Calculated properties

We ran PET-MAD-S 1.6+D3(BJ) (machine-learned potential) on Mg2SnSiN4 (I-4) and found that its V/N is 12.1 Å³ per atom.
Experiment gives InI (Cmcm) a volume of 37.20 Å³/atom (diffraction). When orthorhombic InI (No. 63) is calculated with PET-OMAD-S (machine-learned potential), the V/N is 34.5 Å³ per atom.
We ran WC on SiGe3 (P-4m2) and found that its V/N is 22.6 Å³ per atom.
Experiment gives ZrSiO4 (I41/amd) a volume of 10.94 Å³/atom (diffraction). We ran GGA-PBEsol on ZrSiO4 (P2) and found that its V/N is 16.8 Å³ per atom.
When ZrSi2 (Cmcm) is measured, the volume is 16.71 Å³/atom (diffraction). When C49 ZrSi2 is calculated with SevenNet-0 (machine-learned potential), the V/N is 16.9 Å³ per atom.
We ran GGA-PBEsol on MgZnTe2 (R3m) and found that its V/N is 30.6 Å³ per atom.
We ran GGA-PBEsol on triclinic Pt3Te2Se2S2 (No. 1) and found that its V/N is 20.3 Å³ per atom.
When monoclinic Ta2W2Mo2As5P (No. 8) is calculated with DFT-LDA, the V/N is 15.8 Å³ per atom.
We ran MACE-MPA-0 (machine-learned potential) on LaLuAl2O6 (Imm2) and found that its V/N is 10.7 Å³ per atom.
When YAl3P3N (Cm) is calculated with vdW-DF-C09, the V/N is 19.7 Å³ per atom.
When L10 NiPd (P4/mmm) is calculated with EAM (force field), the V/N is 13.1 Å³ per atom.
When monoclinic In2SeS (No. 8) is calculated with PBE+D3(BJ), the V/N is 27.8 Å³ per atom.
We ran r2SCAN meta-GGA on HfTiO4 (P2/c) and found that its V/N is 12.7 Å³ per atom.
When trigonal WCoAl (No. 151) is calculated with GGA-PBEsol, the V/N is 13.3 Å³ per atom.
We ran r2SCAN+D3(BJ) on trigonal VS2 (No. 164) and found that its V/N is 16.8 Å³ per atom.
We ran SevenNet-0 (machine-learned potential) on monoclinic CsRbNa2H4O4 (No. 8) and found that its V/N is 17.8 Å³ per atom.
When tetragonal Fe2CoPd (No. 123) is calculated with EAM (force field), the V/N is 12.4 Å³ per atom.
We ran GGA-PBEsol on monoclinic Ge2SiN4 (No. 6) and found that its V/N is 11.7 Å³ per atom.
When SnGeSe3S (Pm) is calculated with PBE+D3(BJ), the V/N is 23.0 Å³ per atom.
We ran GGA-PBE on rhombohedral InGaAl3As5 (No. 160) and found that its V/N is 24.7 Å³ per atom.
We ran PET-OMat-S (machine-learned potential) on tetragonal PtNi3 (No. 123) and found that its V/N is 12.1 Å³ per atom.
When rhombohedral Cd3HgSTe3 (No. 160) is calculated with Stillinger-Weber (force field), the V/N is 31.5 Å³ per atom.
We ran MACE-MPA-0 (machine-learned potential) on orthorhombic ZrTi3O8 (No. 65) and found that its V/N is 11.3 Å³ per atom.
When MgCdSe2 (P3m1) is calculated with GGA-PBEsol, the V/N is 27.2 Å³ per atom.